Calculated properties

Q: What does vdW-DF-cx give for the neutral fluorine interstitial in Pb₂Cd₂S₃Te (P1, No. 1) (32-atom supercell, referenced to the pure elements) (remark: doubtful: it includes the strain energy of another functional's geometry)?
A: The defect formation energy is -2.33 eV.

Task: estimate the r²SCAN result for the neutral tantalum vacancy in TaWMo₃N₅ (P3m1, No. 156) (40-atom supercell, referenced to the pure elements).
Answer: defect formation energy 1.57 eV

Task: estimate the PBEsol+DMFT result for manganese replacing vanadium in Ti₄VN₄ (I4/m, No. 87) (substituted fraction x = 1/4).
Answer: largest lasting moment of a d shell in the paramagnet 0.581 μB and largest instantaneous moment of a d shell 1.916 μB

Task: estimate the MVS result for α-nickel(II) molybdate.
Answer: largest spin moment on one atom 1.658 μB
Experiment gives it an ordered moment of 1.62 μB (for Ni, 1.5 K, neutron powder diffraction).

Task: estimate the GGA-PBEsol result for a neutral Si interstitial in KAlSiO4 (I-4) (28-atom cell).
Answer: net spin moment of the cell 2 μB and largest spin moment on one atom 0.520 μB

Task: estimate the GGA-PBEsol result for the neutral cesium vacancy in Cs₂AgIrCl₆ (Fm3̄m, No. 225) (30-atom simulation cell).
Answer: mean outward shift of the defect site's first shell of neighbours 0.030 Å and largest shift of a host atom 0.269 Å

Q: What does r2SCAN+D3(BJ) give for gallium replacing silicon (site 1 of 2) in orthorhombic silicon diarsenide (Pbam, No. 55) (substituted fraction x = 1/16)?
A: The lattice constant a is 9.972 Å, the lattice constant b is 14.91 Å, the lattice constant c is 3.672 Å, the mean distance from the doped site to its 4 nearest neighbours is 2.437 Å and the change in volume per atom is -1.286 %.

Q: What does r2SCAN+rVV10 give for LuNiAl₂(001) surface (Cmcm, No. 63) (13.5 Å thick film)?
A: The work function is 4.10 eV.

Task: estimate the DFT-LDA result for the (100) surface of Cd2SnGeAs4 (I-42m) (14.7 Å film) (remark: doubtful: it includes the strain energy of another functional's geometry).
Answer: surface energy 0.77 J/m²

Task: estimate the DFT-LDA result for Sc₄Au₃Ge(101̄0) surface (R3̄m, No. 166) (4.1 Å thick film) (remark: doubtful: it includes the strain energy of another functional's geometry).
Answer: surface energy 1.66 J/m²

Q: What does GGA-PBEsol give for a neutral As vacancy (site 3 of 3) in Ca2Cu3NiAs4 (P-4m2) (30-atom cell)?
A: The density of states within about 0.4 eV of the Fermi level is 0.449 states/eV per atom.

Q: What does HSE give for Mn substituting for Ti in TiB2 (P-3m1) (1 in 18)?
A: The substitution energy is 3.50 eV.

Q: What does WC give for Nb₆Mo₅Mn(001) surface (Immm, No. 71) (13.4 Å thick film)?
A: The density of states within about 0.2 eV of the Fermi level is 0.836 states/eV per atom.

Task: estimate the GGA-PBEsol result for a neutral Sc-on-Se antisite in ScSeS (C2/m) (36-atom cell).
Answer: density of states within about 0.4 eV of the Fermi level 0.209 states/eV per atom

Q: What does HSE12s give for a neutral calcium antisite on the palladium site (site 3 of 3) in Ca₆Pd₅Ag (Cmmm, No. 65) (36-atom simulation cell)?
A: The density of states within about 0.4 eV of the Fermi level is 0.312 states/eV per atom.

Task: estimate the r2SCAN+SOC result for iridium replacing aluminum in Co₂AlSi₂ (P3̄m1, No. 164) (substituted fraction x = 1/6) (remark: doubtful: it includes the strain energy of another functional's geometry).
Answer: substitution energy 2.27 eV

Task: estimate the BLYP result for indium replacing thallium (site 1 of 2) in KNaTl₂Br₄ (P2/m, No. 10) (substituted fraction x = 1/8).
Answer: calculated widest gap near the Fermi level 3.052 eV and calculated gap between filled and empty levels 3.052 eV

Q: What does r²SCAN give for GaAlBAs₃(100) surface (Imm2, No. 44) (9.4 Å thick film)?
A: The surface energy is 0.76 J/m².

Task: estimate the GW (G₀W₀@r2SCAN) result for beryllium replacing nickel in spinel nickel orthogermanate (substituted fraction x = 1/8).
Answer: calculated widest gap near the Fermi level 3.563 eV and calculated gap between filled and empty levels 3.563 eV

Q: What does r²SCAN give for Ti4AuC2As (P-6m2)?
A: The density of states within about 0.2 eV of the Fermi level is 0.675 states/eV per atom.

Task: estimate the AM05+U result for Cr substituting for Ag in AgAlO2 (P63/mmc) (1 in 8).
Answer: net spin moment of the cell 4.999 μB and largest spin moment on one atom 4.152 μB

Task: estimate the r2SCAN+SOC result for Pd₃S₂(101̄1) surface (R32, No. 155) (8.7 Å thick film).
Answer: work function 4.88 eV

Q: What does r2SCAN+SOC give for Sn substituting for Si in TiSi2 (P3212) (1 in 18) (remark: doubtful: it includes the strain energy of another functional's geometry)?
A: The substitution energy is 1.30 eV.

Q: What does GGA-PBEsol give for the neutral calcium vacancy (site 1 of 3) in Ca₅VO₆ (C2/m, No. 12) (36-atom simulation cell) (remark: not the ground state)?
A: The net spin moment of the cell is 7 μB and the largest spin moment on one atom is 1.857 μB.

Q: What does r²SCAN give for Pt₃CuAl₂ (P4/mmm, No. 123)?
A: The density of states within about 0.4 eV of the Fermi level is 0.295 states/eV per atom.

Task: estimate the HSE result for Zr₂NiP₂(101̄0) surface (P6₃/mmc, No. 194) (9.7 Å thick film).
Answer: work function 3.76 eV

Task: estimate the r²SCAN result for NaMoF₆(001) surface (Fm3̄m, No. 225) (8.3 Å thick film).
Answer: surface energy 0.01 J/m²

Q: What does HISS give for BaBiS₂F(101) surface (P4/nmm, No. 129) (11.8 Å thick film)?
A: The ionization potential is 4.89 eV.

Task: estimate the r2SCAN+rVV10 result for MoRuNi(010) surface (P2₁/m, No. 11) (8.4 Å thick film).
Answer: work function 4.92 eV

Q: What does HSE06+D3(BJ) give for a neutral I-on-Te antisite in HfTeHI (R3m) (28-atom cell)?
A: The calculated widest gap near the Fermi level is 2.042 eV and the calculated gap between filled and empty levels is 0.000 eV.

Task: estimate the HSE result for SnGe₃C₂(112̄0) surface (P3m1, No. 156) (3.6 Å thick film).
Answer: electron affinity 4.38 eV

Q: What does GGA-PBEsol give for NbIr (P2₁/m, No. 11)?
A: The volume is 15.7 Å³ per atom.
In experiments on NbIr (P4/mmm), the volume is 15.68 Å³/atom (diffraction).